Calculated properties

formula, symmetry, functional, remark, result, observed
Sr, Fm-3m, GGA-PBE, "doubtful: differences from other cells or methods may come from unequal k-meshes, smearings or other settings", G_VRH 6.11 GPa; Hill Young's modulus E_H 15.66 GPa; elastic modulus C11 15.38 GPa; elastic modulus C12 10.30 GPa; elastic modulus C44 10.83 GPa, "shear modulus 6.03 GPa (α (A1), 298 K), Young's modulus 15.7 GPa (α (A1), 298 K), C11 17 GPa (from measured phonon spectra), C12 9.9 GPa (single crystal, 298 K), C44 9.9 GPa (from measured phonon spectra)"
Ge2HfO8Zr, No. 82, MACE-MPA-0+D3(BJ) (machine-learned potential), -, G_VRH 94.47 GPa; Hill Young's modulus E_H 247.9 GPa; highest Γ-point phonon frequency of the simulation cell 743.5 1/cm; ΔH_mix relative to HfGeO4 (I41/a) and ZrGeO4 (I41/a) 0.835 meV per atom; ν_VRH 0.312; polycrystalline P-wave velocity 6.964 km s⁻¹, -
AsBrSn2, No. 31, rev-vdW-DF2, -, G_VRH 14.71 GPa; Hill Young's modulus E_H 36.21 GPa; ν_VRH 0.231, -
NbSi4Ti, No. 51, PET-MAD-S 1.6 (machine-learned potential), -, G_VRH 94.22 GPa; Hill Young's modulus E_H 231.5 GPa; ν_VRH 0.229; polycrystalline P-wave velocity 7.427 km s⁻¹; polycrystalline shear wave velocity 4.406 km s⁻¹; Θ_D (elastic) 596.7 K, -
Cl4MgZn, No. 10, PET-MAD-S 1.6+D3(BJ) (machine-learned potential), -, G_VRH 15.59 GPa; Hill Young's modulus E_H 39.40 GPa, -
Bi8SeTe5, No. 10, PET-OMAD-S+D3(BJ) (machine-learned potential), -, G_VRH 16.56 GPa; Hill Young's modulus E_H 44.40 GPa; highest Γ-point phonon frequency of the simulation cell 138.8 1/cm; ν_VRH 0.341; polycrystalline P-wave velocity 2.744 km s⁻¹; polycrystalline shear wave velocity 1.349 km s⁻¹, -
In3Ga2AsSb4, R3m, PET-OMat-S (machine-learned potential), -, G_VRH 21.43 GPa; Hill Young's modulus E_H 54.65 GPa; elastic modulus C11 72.38 GPa; elastic modulus C12 27.07 GPa; elastic modulus C13 20.88 GPa; elastic modulus C33 82.02 GPa, -
Ge2O6Ti, No. 5, SevenNet-l3i5+D3(BJ) (machine-learned potential), -, G_VRH 15.83 GPa; Hill Young's modulus E_H 38.31 GPa; highest Γ-point phonon frequency of the simulation cell 924.6 1/cm; ν_VRH 0.210; polycrystalline P-wave velocity 3.498 km s⁻¹; polycrystalline shear wave velocity 2.120 km s⁻¹, -
CuLi2Mo2O8, No. 2, PET-OMat-S (machine-learned potential), -, G_VRH 41.55 GPa; Hill Young's modulus E_H 103.9 GPa; highest Γ-point phonon frequency of the simulation cell 800.6 1/cm; ν_VRH 0.250; polycrystalline P-wave velocity 5.239 km s⁻¹; polycrystalline shear wave velocity 3.025 km s⁻¹, -
H2YGaO4, Pm, MACE-MPA-0 (machine-learned potential), -, G_VRH 49.78 GPa; Hill Young's modulus E_H 130.5 GPa; highest Γ-point phonon frequency of the simulation cell 2868 1/cm; ΔH_mix relative to HYO2 (Pmn21) and HGaO2 (Pmn21) 66.42 meV per atom; ν_VRH 0.311; polycrystalline P-wave velocity 6.251 km s⁻¹, -
Ga8PN7, Fm-3m, MACE-MPA-0 (machine-learned potential), -, G_VRH 72.12 GPa; Hill Young's modulus E_H 190.3 GPa; elastic modulus C11 227.0 GPa; elastic modulus C12 150.0 GPa; elastic modulus C44 109.7 GPa; highest Γ-point phonon frequency of the simulation cell 461.1 1/cm, -
Ba4S7Se, No. 1, MACE-MPA-0+D3(BJ) (machine-learned potential), -, G_VRH 10.76 GPa; Hill Young's modulus E_H 29.49 GPa; highest Γ-point phonon frequency of the simulation cell 448.4 1/cm; ΔH_mix relative to BaSe2 (C2/c) and BaS2 (C2/c) 10.34 meV per atom; ν_VRH 0.370; polycrystalline P-wave velocity 3.636 km s⁻¹, -